* vanadium cobalt palladium nitride VCo2PdN in P4/mmm: PET-OMat-S (machine-learned potential) (remark: without LO-TO splitting) highest zone-center phonon frequency 538 cm-1
* magnesium titanate (MgTiO3) in Cmcm: rigid-ion Morse (force field) (remark: without LO-TO splitting) highest zone-center phonon frequency 789 cm-1; vs experiment: MgTiO3 (R-3): highest zone-centre phonon = 714 cm⁻¹ (powder, 293 K, Raman spectroscopy)
* TiPtAl2 in P4/mmm: PET-OMat-S (machine-learned potential) (remark: without LO-TO splitting) highest zone-center phonon frequency 305 cm-1
* BaBiAsO6 in P312: SevenNet-0 (machine-learned potential) (remark: without LO-TO splitting) highest zone-center phonon frequency 606 cm-1
* double perovskite Cs2AgAsCl6, lattice parameters set to Cs2AgSbCl6 values: PBEsol (remark: without LO-TO splitting) highest zone-center phonon frequency 237 cm-1
* ordered Zn0.25Hg0.75S0.5Se0.5 in Fmm2: PBEsol (remark: without LO-TO splitting) highest zone-center phonon frequency 284 cm-1
* C26H10F4S4 in P21/c, under 2 GPa: rVV10 (remark: without LO-TO splitting) highest zone-center phonon frequency 3181 cm-1
* InBiS2 in C2/m: SevenNet-0 (machine-learned potential) (remark: without LO-TO splitting) highest zone-center phonon frequency 308 cm-1
* RbCoC4O4 in I-4: PET-OMat-S (machine-learned potential) (remark: without LO-TO splitting) highest zone-center phonon frequency 1998 cm-1
* magnesium boron nitride (Mg3BN3) in P4/mmm, +1.5% equibiaxial strain in (100): SOGGA11 (remark: without LO-TO splitting) highest zone-center phonon frequency 1724 cm-1
* Ca4Zn2N2AsP in Pm: MACE-MPA-0+D3(BJ) (machine-learned potential) (remark: without LO-TO splitting) highest zone-center phonon frequency 569 cm-1
* tetragonal CHN in I4mm: rVV10 (remark: without LO-TO splitting) highest zone-center phonon frequency 3138 cm-1